Computed values

NdGdO$_{3}$ (neodymium gadolinium oxide) [Cmc2$_{1}$] | DFT-r2SCAN (remark: 4f levels left out) | calculated electronic band gap 3.3 eV
K$_{3}$NaO$_{2}$ (potassium sodium oxide) [P$\bar{4}$m2] | DD-r²SCANH | calculated electronic band gap 4.6 eV
intermetallic ZrCoPb [P$\bar{6}$2m] | DFT-r2SCAN | calculated electronic band gap 0.0 eV
alpha-Cu$_{2}$BaS$_{2}$ | HSEsol | calculated electronic band gap 2.0 eV [measured: band gap 2.3 eV (α)]
Tl$_{4}$PbTe$_{3}$ (thallium lead telluride) [I4/mcm] | DFT-HSE06 | calculated electronic band gap 0.4 eV [measured: band gap 0.19 eV (tetragonal, single crystal, ellipsometry / UV-vis diffuse reflectance)]
NaAgCu2O4 [C2/m] | DFT-HSE06 | calculated electronic band gap 1.0 eV
Eu2NiRh [Amm2] | DFT-r2SCAN | calculated electronic band gap 0.0 eV
Ca$_{2}$PbCl$_{6}$ (calcium lead chloride) [P$\bar{6}$2m] | DD-RSH-CAM with spin-orbit coupling | calculated electronic band gap 5.3 eV
cesium molybdate [Fd$\bar{3}$m] | DFT-r2SCAN | calculated electronic band gap 4.2 eV
Sc2FeAlSi [Pmc21] | DFT-r2SCAN | calculated electronic band gap 0.0 eV
Ba$_{2}$Mn$_{3}$As$_{4}$ (barium manganese arsenide) [Amm2] | DFT-r2SCAN | calculated electronic band gap 0.3 eV
Mg3N2 [P42/nmc] | DFT-HSE06 | calculated electronic band gap 2.4 eV [measured: Mg3N2 (anti-bixbyite, Ia-3): band gap 2.8 eV]
monoclinic lithium metavanadate [C2/c] | GW (G0W0@r²SCAN) | calculated electronic band gap 5.5 eV [measured: band gap 3.1 eV (powder, 295 K, diffuse reflectance)]
Li$_{4}$Cr$_{3}$MoO$_{8}$ (lithium chromium molybdenum oxide) [R$\bar{3}$m] | DFT-HSE06 | calculated electronic band gap 3.0 eV
rhodium vanadate [I4$_{1}$md] | DD-r²SCANH with spin-orbit coupling | calculated electronic band gap 0.8 eV
tetragonal thallium indium diselenide | DFT-PBE | calculated electronic band gap 0.7 eV [measured: band gap 1.22 eV (single crystal, 300 K, indirect)]
Cs2PtI4Cl2 [I4/mmm] | DFT-HSE06 | calculated electronic band gap 1.1 eV
Li4NCl [R-3m] | DFT-HSE06 | calculated electronic band gap 2.8 eV
CdNaSbS$_{4}$ [I$\bar{4}$] | DFT-r2SCAN | calculated electronic band gap 2.4 eV
MgPb$_{2}$TeO$_{6}$ [C2/m] | DFT-r2SCAN | calculated electronic band gap 3.2 eV
Cs$_{3}$CuO$_{3}$ (cesium copper oxide) [Cmcm] | r²SCAN+rVV10 | calculated electronic band gap 0.8 eV
zinc-blende silver iodide | DFT-HSE06 | calculated electronic band gap 2.5 eV [measured: band gap 2.8 eV (zincblende)]
lead metagermanate [R$\bar{3}$] | DFT-HSE06 | calculated electronic band gap 3.9 eV [measured: PbGeO3 (phase not stated): optical gap 3.94 eV (powder, nanostructure, flower-like microstructures of nanorods 100-300 nm wide, optical absorption edge)]
BeHF [P2$_{1}$/c], start: r²SCAN | GW (G0W0@r²SCAN) | calculated electronic band gap 9.6 eV